First-principles data

Task: estimate the LDA result for KBrF$_{6}$ (space group No. 166).
Answer: elastic stiffness constant C$_{33}$ 64.89 GPa, elastic stiffness constant C$_{44}$ 10.17 GPa, Poisson's ratio from the Hill-averaged bulk and shear moduli 0.313, polycrystalline P-wave velocity 3.816 km s⁻¹, S-wave velocity of the polycrystalline material 1.991 km s⁻¹ and θ$_{D}$ from elastic constants 278.0 K

Q: What does TPSSh give for MnSe (space group P63mc) (remark: not the ground state)?
A: The maximum site-projected spin moment is 4.514 μB.

Q: What does HSE give for the terbium telluride TbTe (space group No. 225) (-2% (110) biaxial strain)?
A: The maximum site-projected spin moment is 5.978 μB.

Task: estimate the MS-PBEl result for MnRu2Ga (space group R-3m).
Answer: magnetic moment per atom 0.0 μB/atom

Q: What does r²SCAN give for C$_{10}$H$_{8}$BrN$_{3}$O$_{2}$ (space group No. 11) (remark: doubtful: the k-points may have missed a band edge, or a crossing of bands)?
A: The hole effective mass (harmonic mean over directions) is 4.803 m₀.

Q: What does HSE give for the barium strontium silver oxide BaSr$_{2}$Ag$_{3}$O$_{6}$ (space group No. 12) (remark: doubtful: it includes the strain energy of another functional's geometry)?
A: The ΔE$_{f}$ is -1.4 eV/atom.

Q: What does r2SCAN+rVV10 give for the Nb-Fe-Al compound Nb$_{6}$FeAl$_{2}$ (space group No. 189)?
A: The DOS near E$_{F}$ (about ±0.2 eV) is 0.639 states/eV per atom.

Task: estimate the GGA-PBEsol result for Ta3PdAu2 (space group P4/mmm).
Answer: DOS near E$_{F}$ (about ±0.2 eV) 0.666 states/eV per atom, G$_{H}$ 84.87 GPa, polycrystalline Young's modulus (Hill) 225.6 GPa, elastic stiffness constant C$_{11}$ 354.5 GPa, elastic stiffness constant C$_{12}$ 116.0 GPa and elastic stiffness constant C$_{13}$ 178.8 GPa

Task: estimate the MS0 result for NbSeS (space group No. 164) (P$\bar{3}$m1 site ordering, fraction of unlike pairs = 12%) (remark: doubtful: it includes the strain energy of another functional's geometry).
Answer: ΔE relative to the P$\bar{3}$m1 ordered structure (25% unlike pairs) -1.412 meV atom⁻¹

Task: estimate the PET-OMat-S (machine-learned potential) result for the copper zinc oxide CuZnO$_{2}$ (space group No. 156) (+2% strain along the [1$\bar{1}$00] axis, no transverse cell relaxation).
Answer: strain energy E$_{s}$ 2.678 meV atom⁻¹ and σ$_{uniaxial}$ (tensile > 0) 3.360 GPa

Q: What does rev-vdW-DF2 give for SnTi$_{4}$S$_{7}$Se$_{3}$ (space group No. 156)?
A: The DOS near E$_{F}$ (about ±0.4 eV) is 0.317 states/eV per atom.

Task: estimate the HSE result for MgZn3O4 (space group Pmc21) (+4.5% shear strain between [010] and [001]).
Answer: calculated smallest valence-to-conduction band gap at the same k-point 3.014 eV
In experiments on Mg0.25Zn0.75O (alloy, wurtzite, P63mc), the band gap is 3.8 eV (film, 300 K, optical absorption).

Q: What does r²SCAN give for the tungsten phosphide WP$_{2}$ (space group No. 36)?
A: The mean atomic volume is 15 Å^3/atom.
In the lab, WP2 (Cmc21) shows a volume of 14.64 Å³/atom (diffraction).

Task: estimate the GGA-PBEsol result for the Mn-Zn-Ga compound Mn$_{5}$ZnGa$_{4}$ (space group No. 123).
Answer: ΔE$_{f}$ -0.1 eV/atom

Q: What does SG4 give for Na2ZnF4 (space group I4/mmm)?
A: The hole effective mass (harmonic mean over directions) is 1.223 m₀.

Task: estimate the G0W0+BSE result for the lithium lanthanum arsenide Li$_{3}$LaAs$_{2}$ (space group No. 164).
Answer: median photon energy of the optical transitions 3.176 eV

Task: estimate the GGA-PBEsol result for Al$_{7}$PSb$_{6}$ (space group No. 119).
Answer: ΔE$_{f}$ -0.2 eV/atom

Task: estimate the GW (G₀W₀@PBE) result for KTlCl4 (space group I41/a) (+4.5% biaxial strain in the (100) plane, other dimensions held).
Answer: calculated bandgap energy 5.1 eV

Q: What does HSE give for FeCuBr$_{2}$I$_{2}$ (space group No. 1) (+2% biaxial strain in (001), no Poisson relaxation)?
A: The calculated bandgap energy is 2.0 eV.

Q: What does GGA-PBEsol give for CsH5P2O8 (space group P-1) (+3% biaxial strain in the (100) plane) (remark: doubtful)?
A: The hole effective mass (harmonic mean over directions) is 8.536 m₀.

Task: estimate the PBEsol+DMFT result for L10 PtCo (space group No. 123).
Answer: largest local d moment surviving at long times in the paramagnet 1.225 μB, largest instantaneous d-electron local moment 1.782 μB and effective mass enhancement 2.753

Q: What does B1WC give for the sodium gold iodide NaAuI$_{6}$ (space group No. 2)?
A: The mean atomic volume is 42 Å^3/atom.

Task: estimate the GGA-PBEsol result for Ba4SbO6 (space group R-3c).
Answer: DOS near E$_{F}$ (about ±0.4 eV) 0.222 states/eV per atom, G$_{H}$ 34.89 GPa, polycrystalline Young's modulus (Hill) 91.28 GPa, elastic stiffness constant C$_{11}$ 119.3 GPa, elastic stiffness constant C$_{12}$ 57.68 GPa and elastic stiffness constant C$_{13}$ 49.17 GPa

Q: What does HSE give for the W-Ru compound WRu$_{8}$ (space group No. 139)?
A: The ΔE$_{f}$ is 0.1 eV/atom.